DFT results

CsYSTe (R3m); TM; directional harmonic mean hole mass ⟨1/m_h*⟩⁻¹: 0.430 mₑ
rhombohedral As1 Bi1 Se1 Te2 (R-3m); SCAN+rVV10 (remark: doubtful: the gap is so narrow that the bands may be inverted); m_e*: 0.08 mₑ
monoclinic Cs2 I5 Li3 (C2/m), 6 GPa; optB88-vdW; calculated VBM–CBM gap: 3.60 eV
tetragonal Ge1 O8 Si1 Zr2 (I-4); DFT-LDA; ΔH_mix relative to ZrGeO4 (I41/a) and ZrSiO4 (I41/a): 5.437 meV/atom
trigonal Ga3 Pd2 (P-3m1); HSE03; calculated VBM–CBM gap: 0.00 eV
orthorhombic Mo3 Nb5 (Pmm2); r2SCAN meta-GGA; electron-phonon coupling constant λ: 0.443; electronic mean free path ℓ at 300 K: 8.771 nm
rhombohedral O8 Sr3 V2 (R-3m), +3% biaxial strain parallel to (10-10), zero out-of-plane strain; GGA-PBEsol; calculated VBM–CBM gap: 3.57 eV [expt.: unstrained O8 Sr3 V2 (rhombohedral, R-3m): optical gap 3.85 eV (fundamental absorption boundary, optical absorption)]
hexagonal O1 Sn1 (P6_3mc); rev-vdW-DF2; volume per atom: 20.7 Å³ per atom [expt.: O1 Sn1 (P4/nmm): volume 18.13 Å³/atom (296 K, diffraction)]